Simulation summary

MgZr$_{8}$ [I4/mmm] was studied in DFT (r2SCAN), where its mean atomic volume equals 23 Å³/atom.
Within DFT (r2SCAN), RbTi$_{3}$NbO$_{9}$ [Pmn2$_{1}$] is found to have a mean atomic volume of 13 Å³/atom.
InSiS$_{3}$ [P$\bar{3}$1m] was studied in optB86b-vdW, where its mean atomic volume equals 22 Å³/atom.
Within r2SCAN+rVV10, Zr$_{5}$As$_{2}$Te$_{4}$ [C2/m] is found to have a mean atomic volume of 25 Å³/atom.
Within hybrid DFT (HSE06), Ag2BeGeSe4 [I-4] is found to have a mean atomic volume of 23 Å³/atom.
Within r2SCAN+rVV10, Pb$_{2}$CdO$_{2}$Br$_{2}$ [C2/m] is found to have a mean atomic volume of 23 Å³/atom.
Within r2SCAN+rVV10, Pb3TeSe2 [P-3m1] is found to have a mean atomic volume of 31 Å³/atom.
Ba$_{7}$Ga$_{32}$SnO$_{56}$ [C2] (spin-paired calculation) was studied in DFT (r2SCAN), where its mean atomic volume equals 15 Å³/atom.
LiMg$_{2}$Zn [Fm$\bar{3}$m] was studied in DFT (r2SCAN), where its mean atomic volume equals 18 Å³/atom.
Mg$_{3}$Pt$_{3}$Zn$_{2}$ [Immm] was studied in DFT (r2SCAN), where its mean atomic volume equals 15 Å³/atom.
InGa$_{2}$AlO$_{6}$ [Pna2$_{1}$] was studied in DFT (r2SCAN), where its mean atomic volume equals 11 Å³/atom.
Ho$_{2}$Mn$_{2}$O$_{7}$ [Fd$\bar{3}$m] was studied in r2SCAN+rVV10, where its mean atomic volume equals 11 Å³/atom.
YNi$_{27}$Si$_{26}$ [Pm$\bar{3}$m] was studied in DFT (r2SCAN), where its mean atomic volume equals 11 Å³/atom.
RbSn3Te4 [Cmmm] was studied in r2SCAN+rVV10, where its mean atomic volume equals 34 Å³/atom.
antiperovskite Ni$_{3}$CdC [Pm$\bar{3}$m] was studied in DFT (r2SCAN), where its mean atomic volume equals 11 Å³/atom.
Within r2SCANh, Sr$_{3}$AgZr$_{4}$(AsO$_{4}$)$_{8}$ [P1] is found to have a mean atomic volume of 15 Å³/atom.
Within r2SCAN+U, NaBi$_{2}$FeO$_{6}$ [R3] is found to have a mean atomic volume of 13 Å³/atom.
Within DFT (r2SCAN), TaMo$_{2}$O$_{6}$ [P4$_{2}$/mnm] is found to have a mean atomic volume of 12 Å³/atom.
Within DFT (r2SCAN), Zr$_{2}$As$_{3}$Se [P4/nmm] is found to have a mean atomic volume of 20 Å³/atom.
Lu$_{17}$Al$_{6}$MoO$_{36}$ [P1] was studied in DFT (r2SCAN), where its mean atomic volume equals 12 Å³/atom.
Within r2SCAN+rVV10, II-Ni$_{4}$Nb$_{2}$O$_{9}$ is found to have a mean atomic volume of 10 Å³/atom. When it is measured, the volume is 10.57 Å³/atom (diffraction).
Within DFT (r2SCAN), ScRh$_{4}$Si$_{2}$ [P4$_{2}$/mnm] is found to have a mean atomic volume of 15 Å³/atom.
Within DFT (r2SCAN), Bi$_{5}$O$_{2}$S$_{5}$ [C2/m] is found to have a mean atomic volume of 23 Å³/atom.
OsSbTe [P2$_{1}$/c] was studied in r2SCANh, where its mean atomic volume equals 22 Å³/atom.